According to GGA-PBEsol, HfCrN2 (P-6m2) (remark: doubtful) has an average vF of 2.673 10⁵ m/s.
According to r²SCAN, hexagonal zirconium(III) nitride (P6_3/mmc, no. 194) (+1% uniaxial strain along [0001]) (remark: doubtful) has an average vF of 4.635 10⁵ m/s.
At the LDA level, TiS2 (P-3m1) (+3% biaxial strain in the (0001) plane) shows an average vF of 3.139 10⁵ m/s, an E(ε) − E(0) of 16.88 meV per atom and a direction-averaged in-plane stress σip (positive for tension) of 5.085 GPa.
At the r2SCAN+rVV10 level, tetragonal MoTaN2 (P4/mmm, no. 123) shows an average vF of 6.107 10⁵ m/s.
At the r²SCAN level, ZnAg3 (Cmmm) shows an average vF of 11.02 10⁵ m/s.
According to r2SCAN+D4, AuAlOSe (Pmm2) has an average vF of 6.005 10⁵ m/s.
According to AM05, hexagonal HfZrN2 (P-6m2, no. 187) (+0.5% uniaxial strain along [1-100]) (remark: doubtful) has an average vF of 4.654 10⁵ m/s.
At the GGA-PBE level, trigonal Ag2CuIn (P3m1, no. 156) (at 5 GPa) (remark: doubtful) shows an average vF of 8.920 10⁵ m/s.
According to rev-vdW-DF2, rock-salt zinc monosulfide (Fm-3m, no. 225) has an average vF of 4.038 10⁵ m/s.
At the GGA-PBEsol level, cubic europium sulphide (Fm-3m, no. 225) shows an average vF of 1.577 10⁵ m/s and a largest local spin magnetic moment μ_spin of 6.530 Bohr magnetons.
According to MS2, cubic vanadium(III) nitride (Fm-3m, no. 225) (on the lattice of NbN) has an average vF of 1.863 10⁵ m/s, a spin polarization near the Fermi level of 87.76 % and a largest local spin magnetic moment μ_spin of 1.779 Bohr magnetons.
At the optB88-vdW level, trigonal MnFeSe2 (P-3m1, no. 164) shows an average vF of 2.689 10⁵ m/s and a largest local spin magnetic moment μ_spin of 3.791 Bohr magnetons.
In the lab, Fe3Ge (Pm-3m) shows an ordered moment of 2.2 μB (for Fe, magnetization and Mossbauer spectroscopy). According to PW91, Fe3Ge (Fm-3m) has an average vF of 2.784 10⁵ m/s, a spin polarization near the Fermi level of -17.75 % and a largest local spin magnetic moment μ_spin of 2.548 Bohr magnetons.
At the GGA-PBEsol level, B2 PdCu (Pm-3m, no. 221) shows an average vF of 3.064 10⁵ m/s, a Voigt–Reuss–Hill shear modulus of 52.27 GPa, an E_VRH of 143.2 GPa, an elastic stiffness constant C11 of 206.1 GPa, an elastic stiffness constant C12 of 171.4 GPa and an elastic stiffness constant C44 of 104.7 GPa.
According to TPSS, L11 NiCu (+2% biaxial strain in the (0001) plane) has an average vF of 3.458 10⁵ m/s and a largest local spin magnetic moment μ_spin of 0.158 Bohr magnetons.
At the GGA-PBE level, nickeline (nickel monoarsenide) (remark: doubtful) shows an average vF of 5.320 10⁵ m/s.
At the LDA level, orthorhombic La2ScTa (Pmm2, no. 25) (on the lattice of La2ScV) shows an average vF of 2.303 10⁵ m/s.
According to WC, NbN (Fm-3m) (at 2.5 GPa) has an average vF of 8.750 10⁵ m/s.
At the GGA-PBEsol level, rhombohedral NaTiNCl (R3m, no. 160) shows an average vF of 1.525 10⁵ m/s and a largest local spin magnetic moment μ_spin of 0.570 Bohr magnetons.